Simulation summary

chromium gallium fluoride (CrGaF5) (Immm)
functional: RPBE
density of electronic states g(E) within roughly 0.2 eV on either side of the Fermi level: 0.149 states/eV per atom
spin polarisation of the electronic states near the Fermi level: 100 %
maximum atom-resolved spin moment: 3.742 Bohr magnetons

ZrSiO4 (P-6m2)
functional: PBEsol
density ρ: 2.171 g/cm^3
mean nearest-neighbour (NN) spacing: 1.705 Å
unit-cell edge length a: 5.847 Å
c: 9.471 Å
average Zr-site bond length (4 nearest neighbors): 1.946 Å
measured: ZrSiO4 (phase not stated): density = 4.65 g/cm³

monoclinic HfO2 (P2_1/c)
functional: PBEsol
atomic volume: 11.4 Å^3/atom
measured: volume = 11.53 Å³/atom (diffraction)

InBAsSb (Pmm2)
functional: PET-OMat-S (machine-learned potential)
remark: without LO-TO splitting
highest phonon wavenumber at q = 0 (without LO–TO splitting): 647 cm^-1

indium lithium oxide (In3Li5O4) (Pm), 4 GPa
functional: PBEsol
atomic volume: 12.8 Å^3/atom

Ti2CN (R-3m), ε_[1-100] = +4.5%, uniaxial
functional: GFN1-xTB (tight binding)
E_strain: 18.25 meV per atom
σ_uniaxial (tensile > 0): 12.79 GPa

barium manganese iridium germanide (Ba2MnIr4Ge4) (Cmcm)
functional: PBE
atomic volume: 21.0 Å^3/atom

sodium lithium nickel oxide (NaLiNi2O4) (C2/m), -2% equibiaxial strain in (001)
functional: PBE
unit-cell edge length a: 9.863 Å
b-axis length: 2.778 Å
c: 5.484 Å
density ρ: 4.709 g/cm^3
mean nearest-neighbour (NN) spacing: 1.960 Å
shortest Li–X distance (X in the first shell): 2.131 Å